First-principles data

| crystal | space group | system | method | remark | result | lab value |
|---|---|---|---|---|---|---|
| wurtzite SiC (10-10) | - | hydrogen-terminated film, 8.0 Å thick | DFT (LDA) | - | theoretical direct band gap 3.138 eV | bulk SiC (3C, F-43m): smallest direct gap = 6.0 eV (298 K) |
| VMoO2 | P-3m1 | Mn substituting for Mo, 25% Mn | DFT (PBE) | - | lattice parameter a 2.724 angstrom; c lattice constant 5.960 angstrom; average distance from the impurity site to the 6 nearest atoms 2.264 angstrom | - |
| rock salt TiC (001) | - | 8.6 Å slab | DFT (PBEsol) | - | workfunction 4.53 eV | work function = 3.8 eV ((001) face, experiment quoted from Oshima et al.) |
| SnSb2S2Te2 | - | ultrathin sheet, in-plane strain εxx = εyy = -0.5% | DFT (PBE) | doubtful | EA 3.98 eV | - |
| diamond cubic Si | Fd-3m | (111) surface, 12.6 Å film, hydrogen-capped | DFT (PBE) | - | ionization potential (IP) 4.78 eV | - |
| Si3C | P-4m2, No. 115 | Sb incorporated on the Si sublattice (next to 4 Si), dopant: Sb, 16.7% | DFT (r2SCAN) | - | density of states within about 0.4 eV of the Fermi energy 0.211 states/eV per atom | - |
| hcp Cu (10-11) | P6_3/mmc, No. 194 | 9.8 Å slab | SCAN | doubtful: it includes the strain energy of another functional's geometry | surface formation energy 1.67 J/m² | Cu (Fm-3m): mean surface energy = 1.67 J/m² |
| BaSrHfTiO6 | Pmmm | - | DFT (PBEsol) | doubtful: it includes the strain energy of another functional's geometry | formation enthalpy -3.32 eV per atom | - |
| ZnMgO2 | - | slab cut parallel to the (001) plane, approximately 9 Å thick, {100} in cubic notation, with tin replacing the outermost zinc | PBEsol+D3(BJ) | - | EA 2.77 eV | - |
| PbTi3 | P6_3/mmc, No. 194 | with +1.2% equibiaxial strain applied parallel to (0001) | DFT (PBEsol) | - | density of states within about 0.4 eV of the Fermi energy 1.285 states/eV per atom | - |
| MoGeSi | I4mm, No. 107 | - | SevenNet-0 (machine-learned potential) | - | modulus of rigidity (Hill average) 54.04 GPa; Young's modulus (Voigt–Reuss–Hill average) 148.1 GPa; elastic stiffness c11 240.9 GPa; elastic stiffness c12 151.1 GPa; elastic stiffness c13 149.3 GPa; elastic stiffness c33 358.1 GPa | - |
| L12 FeNi3 | - | - | DFT (PBEsol) | - | mean atomic volume 10.6 A^3/atom | volume = 11.14 Å³/atom (diffraction) |
| chalcopyrite AgGaS2 | I-42d | - | RPBE | - | theoretical largest spacing between adjacent energy levels near the Fermi level 1.448 eV; theoretical energy gap between occupied and unoccupied states 1.448 eV | band gap = 2.7 eV |
| SnNi2LaSi (100) | I4mm, No. 107 | 6.4 Å slab | MACE-MPA-0 (machine-learned potential) | - | surface formation energy 1.15 J/m² | - |
| Al2GaRu2Pt (100) | Cmmm, No. 65 | 10.6 Å slab | DFT (LDA) | - | workfunction 4.92 eV | - |
| Mo2N | R-3m | (11-20) surface, 5.8 Å film | DFT (PBEsol) | - | surface formation energy 2.95 J/m² | - |
| TiNbTaHfO8 | Cmm2, No. 35 | - | DFT (r2SCAN) | doubtful: it includes the strain energy of another functional's geometry | formation enthalpy -3.18 eV per atom | - |
| Cd2BaCTe | P3m1, No. 156 | - | DFT (PBE) | doubtful | modulus of rigidity (Hill average) 20.30 GPa; Young's modulus (Voigt–Reuss–Hill average) 52.73 GPa; elastic stiffness c11 63.69 GPa; elastic stiffness c12 34.94 GPa; elastic stiffness c13 28.63 GPa; elastic stiffness c33 81.95 GPa | - |
| Ge2SbAsTe5 | P3m1, No. 156 | neutral As antisite on the Ge site (site 2 of 2), 36 atoms/cell | rev-vdW-DF2 | - | mean outward displacement of first-shell atoms from the defect site -0.022 angstrom; displacement d_max of the most displaced host atom 0.072 angstrom | - |
| α-SnO | - | neutral O vacancy, 32-atom simulation cell, +0.5% equibiaxial strain parallel to (001) | vdW-DF-cx | - | density of states within about 0.4 eV of the Fermi energy 0.053 states/eV per atom | - |
| Sc2InGaO6 | R3 | neutral Sc vacancy (site 2 of 2), 40-atom cell | DFT (PBEsol) | - | total magnetization of the cell 2.998 μB; largest single-site spin moment (m_max) 0.428 μB | - |
| LuIn3 | Pm-3m | - | SCAN | doubtful | average vF 7.632 10⁵ m/s | - |
| GaSe | C2/m, No. 12 | - | r²SCAN+D3(BJ) | - | electron effective mass 0.30 m0 | GaSe (phase not stated): electron mass = 0.5 m_e (in the basal plane) |
| Pb5S4Se (010) | C2/m, No. 12 | 4.3 Å slab | PBE0@PBE | - | EA 2.61 eV | - |